Computed values

1. Al$_2$B$_4$As$_3$Sb$_3$ (#156): PBEsol lowest optical phonon frequency at Γ (imaginary shown as negative) 48.43 1/cm
2. ZnPt$_2$Si$_2$ (#12): HSE06 D(E) averaged from about 0.4 eV below to about 0.4 eV above E$_F$ 0.218 states/eV per atom
3. ferroelectric LiTaO$_3$, at a pressure of 10 GPa: PBEsol volume 9.8 Å^3/atom; vs experiment: LiTaO3 (R3c) at ambient pressure: volume = 10.57 Å³/atom (293 K, diffraction)
4. Zn3Al2O6 (R3m), on the lattice of Zn3Ga2O6: r2SCAN+rVV10 calculated E$_g$ 2.13 eV
5. BaCdMgTe$_3$ (#63): PET-MAD-S 1.6 (machine-learned potential) volume 32.7 Å^3/atom
6. OsAs$_4$ (#20): r2SCAN lowest optical phonon frequency at Γ (imaginary shown as negative) 98.34 1/cm
7. HgSb$_2$Te$_2$Cl$_2$ (#12): r2SCAN (remark: doubtful: two programs disagree under PBEsol) harmonic average of the effective mass of holes over crystal directions 2.944 m0
8. Na$_3$HgF$_6$ (#146): HSE06 (remark: doubtful: a missing or small moment may come from starting with too little spin, or none) calculated E$_g$ 0.00 eV
9. BaLaAu$_2$Sn$_2$ (#164), +0.5% uniaxial strain parallel to [0001]: mTASK D(E) averaged from about 0.2 eV below to about 0.2 eV above E$_F$ 0.594 states/eV per atom
10. MgHfO3 (R3c): HISS Γ-point frequency of the computational cell's topmost phonon branch 786.7 1/cm
11. half-Heusler HfIrAs (#216): PBEsol Voigt–Reuss–Hill shear modulus 63.54 GPa, Young's modulus E in the Hill approximation 170.3 GPa, C$_{11}$ 246.1 GPa, C$_{12}$ 143.9 GPa, C$_{44}$ 73.50 GPa, Poisson's ratio (Voigt–Reuss–Hill average) 0.340
12. TaVGa$_2$ (#38), +1.6% biaxial strain parallel to (001): rev-vdW-DF2 D(E) averaged from about 0.2 eV below to about 0.2 eV above E$_F$ 0.375 states/eV per atom, average Fermi velocity 3.213 10⁵ m/s, energy relative to the unstrained structure 6.204 meV per atom, average in-plane normal stress (+ tensile, − compressive) 3.996 GPa